{"formula": "tetragonal CaAu5In", "sg": "I-4m2, #119", "xc": "r2SCAN", "ρ_calc [g/cc]": 13.47, "ΔE vs. competing phases [meV/atom]": -19, "cohesive energy per atom [eV atom⁻¹]": 3.55, "density of states at the Fermi level [per eV per atom]": 0.30}
{"formula": "trigonal LiCa2AlGe2", "sg": "P3m1, #156", "xc": "r2SCAN", "magnetic moment per atom [Bohr magnetons per atom]": 0.00}
{"formula": "orthorhombic lanthanum titanium trioxide", "case": "NSP calculation", "xc": "PBE", "ρ_calc [g/cc]": 6.24, "cohesive energy per atom [eV atom⁻¹]": 6.98, "density of states at the Fermi level [per eV per atom]": 0.48}
{"formula": "orthorhombic MoCr2Si6", "sg": "C222, #21", "xc": "r2SCAN", "magnetic moment per atom [Bohr magnetons per atom]": 0.00}
{"formula": "Mg(BF4)2", "sg": "P-3m1", "xc": "r2SCAN+rVV10", "calculated minimum direct band gap [eV]": 9.35}
{"formula": "AgTaO3", "sg": "Im-3", "xc": "r2SCAN", "average volume per atom [Å^3/atom]": 12.1, "experiment": "AgTaO3 (R3c): volume 12.10 Å³/atom (diffraction)"}
{"formula": "hexagonal CaPt3Ge2", "sg": "P6/mmm, #191", "xc": "r2SCAN", "magnetic moment per atom [Bohr magnetons per atom]": 0.00}
{"formula": "orthorhombic RbNiWCl6", "sg": "P2221, #17", "xc": "r2SCAN+U+rVV10", "ρ_calc [g/cc]": 3.61, "ΔE vs. competing phases [meV/atom]": 70}
{"formula": "triclinic Hg9O8F2", "sg": "P-1, #2", "case": "NSP calculation", "xc": "r2SCAN+D4", "ΔE_f [eV atom⁻¹]": -0.60}
{"formula": "monoclinic KCuBr4", "sg": "P21/c, #14", "xc": "r2SCAN+rVV10", "ΔE_f [eV atom⁻¹]": -0.83}
{"formula": "tetragonal CeRuRh2B", "sg": "P4/mmm, #123", "xc": "r2SCAN", "ρ_calc [g/cc]": 10.28, "ΔE vs. competing phases [meV/atom]": 15, "cohesive energy per atom [eV atom⁻¹]": 6.13, "density of states at the Fermi level [per eV per atom]": 0.64}
{"formula": "orthorhombic RuAl2", "sg": "Fddd, #70", "xc": "r2SCAN", "ΔE_f [eV atom⁻¹]": -0.77}
{"formula": "rhombohedral Sr2Cd2P2Te", "sg": "R-3m, #166", "case": "gap: HSE06, wavelength: 589, thickness: 500", "xc": "an independent-particle absorption spectrum (r2SCAN+rVV10, shifted to HSE06's gap)", "calculated absorption onset offset E_onset − E_g [eV]": 0.27, "polarization anisotropy of the absorption onset [eV]": 0.15, "abs. coeff. (589 nm) [per μm]": 3.77, "theoretical maximum solar cell efficiency for a film 500 nm thick [%]": 23.0, "refractive index at 589 nm": 3.26, "optical birefringence at 589 nm": 0.174}
{"formula": "monoclinic Cs2SbBrCl4", "sg": "Cm, #8", "xc": "HSE06", "calculated minimum direct band gap [eV]": 4.15}
{"formula": "tetragonal La3Nb2N6", "sg": "I4/mmm, #139", "xc": "the RPA on formation and cohesion (on PBEsol's orbitals)", "RPA-calculated E_form [eV atom⁻¹]": -1.33}
{"formula": "monoclinic Pb2Th5O12", "sg": "C2/m, #12", "xc": "PBEsol", "ρ_calc [g/cc]": 9.63}
{"formula": "Mn3Bi2", "sg": "Ibam", "xc": "r2SCAN", "ρ_calc [g/cc]": 8.35, "ΔE vs. competing phases [meV/atom]": 74, "cohesive energy per atom [eV atom⁻¹]": 2.81, "density of states at the Fermi level [per eV per atom]": 0.24}
{"formula": "monoclinic Pb2(SeO3)(SeO4)", "sg": "P21/m, #11", "xc": "r2SCANh", "ΔE_f [eV atom⁻¹]": -1.03}
{"formula": "SrMgF4", "sg": "Cmc21", "xc": "r2SCAN", "average volume per atom [Å^3/atom]": 13.3, "experiment": "SrMgF4 (P21): volume 13.31 Å³/atom (298 K, diffraction)"}
{"formula": "cubic MnFe2Co", "sg": "F-43m, #216", "xc": "r2SCAN", "magnetic moment per atom [Bohr magnetons per atom]": 2.63}
{"formula": "Ra2BiI", "sg": "I41/amd", "xc": "r2SCAN+rVV10", "ρ_calc [g/cc]": 6.58, "ΔE vs. competing phases [meV/atom]": 7, "cohesive energy per atom [eV atom⁻¹]": 3.30}
{"formula": "CsLiSO3·2H2O", "sg": "Cm", "xc": "HSE06", "calculated band gap E_g [eV]": 5.90}
{"formula": "orthorhombic lithium borohydride (LiBH4)", "sg": "Fdd2, #43", "xc": "HSE06", "calculated minimum direct band gap [eV]": 7.92, "ρ_calc [g/cc]": 0.64, "experiment": "LiBH4 (orthorhombic, Pnma): density 0.66 g/cm³"}
{"formula": "anti-Ruddlesden-Popper Ca4Sb2O", "sg": "I4/mmm", "xc": "r2SCAN", "bulk modulus K [GPa]": 54}